| Formula | Space group | System | Theory | Average volume per atom [Å3/atom] | measured |
|---|---|---|---|---|---|
| MgY₃S | Pm3̄m | - | SCAN+rVV10 | 28.4 | - |
| Pd | - | +2.4% uniaxial deformation along [110] | AM05 | 14.6 | unstrained Pd (Fm-3m): volume = 14.71 Å³/atom (diffraction) |